At the r²SCAN+D3(BJ) level, the (100) surface of LaSbO4 in Pbcn (8.1 Å film) shows an E_vac − E_VBM of 6.87 eV.
According to revTPSS, the (11-20) surface of In2Ga2AlSb5 in R3m (6.8 Å film) has an E_vac − E_VBM of 4.71 eV.
At the HSEsol level, the (1 1 0) face of tetragonal AgInSe2 (8.6 Å thick film) shows an E_vac − E_VBM of 6.34 eV.
At the GGA-PBEsol level, the (10-10) face of wurtzite GaAs in P6_3mc (6.9 Å thick film) shows an E_vac − E_VBM of 5.01 eV. In experiments on GaAs (F-43m), the ionisation energy is 5.4 eV.
At the GGA-PBE level, the (110) surface of CsCl-type CsH in Pm-3m (8.2 Å film) shows an E_vac − E_VBM of 2.82 eV.
According to PBE+D3(BJ), a 2D form of HfSn3Se8 in P2/m (1 layer thick) has an E_vac − E_VBM of 5.79 eV.
According to WC, a (0001) surface slab of Rb3Bi (thickness of about 12 Å, with substitution of the outermost Rb by Cs) has an E_vac − E_VBM of 1.93 eV.
According to PBE+D3, the (0 0 1) face of aragonite-type SrCO3 (12.8 Å thick film) has an E_vac − E_VBM of 4.06 eV.
According to HSE, the (1 1 1) face of C in Fd-3m (4.1 Å slab, dangling bonds saturated with H) has an E_vac − E_VBM of 4.79 eV.
According to GGA-PBEsol, the (11-20) face of Pb5SSe2Te2 in R3m (8.8 Å thick film) has an E_vac − E_VBM of 4.77 eV.
According to HSE, the (11-20) face of InGaSb2 in P3m1 (11.1 Å thick film) has an E_vac − E_VBM of 5.00 eV.
At the PBE+D2 level, the (11-20) face of Al2PAs in P3m1 (9.9 Å thick film) shows an E_vac − E_VBM of 5.55 eV.
At the r²SCAN level, the (11-20) surface of TlYS2 in R-3m (7.9 Å film) shows an E_vac − E_VBM of 4.96 eV.
At the PBE+D3 level, the (10-10) face of w-InN (9.2 Å thick film) shows an E_vac − E_VBM of 5.13 eV.
According to PW91, the (1 0 0) face of GeO2 in P4_32_12 (10.0 Å thick film) has an E_vac − E_VBM of 8.36 eV.
At the PBE+D3(BJ) level, the (0 0 1) face of SnGeO4 in P2/c (5.1 Å thick film) shows an E_vac − E_VBM of 8.51 eV.
According to PBE0@PBE, the (0 1 0) face of In2Al2PAs3 in Cm (4.1 Å thick film) has an E_vac − E_VBM of 6.18 eV.
At the HSE06@PBE level, a 2D form of Bi2Sb2TeSe5 shows an E_vac − E_VBM of 5.81 eV.
According to r²SCAN, the (11-20) face of Y3In2N5 in R-3m (5.2 Å thick film) has an E_vac − E_VBM of 3.48 eV.
At the LDA level, a 2D form of MoSeTe in Cm (1 layer thick) shows an E_vac − E_VBM of 5.21 eV.
According to GGA-PBEsol, the (100) surface of CuIn2PS2 in I-4m2 (4.0 Å film) has an E_vac − E_VBM of 5.06 eV.
At the GGA-PBE level, the (0 0 1) face of tetragonal scheelite BiVO4 (11.6 Å thick film) shows an E_vac − E_VBM of 6.99 eV.
At the LDA level, the (001) surface of α-PbO2-type SnO2 in Pbcn (7.9 Å film) shows an E_vac − E_VBM of 7.64 eV. In experiments on SnO2 (P42/mnm), the ionisation energy is 8.6 eV.
According to RPBE+D3(BJ), the (110) surface of ZnTe in F-43m (4.4 Å film) has an E_vac − E_VBM of 5.37 eV. As measured, the (110) surface of ZnTe (F-43m) has an ionisation energy of 5.76 eV ((110) face).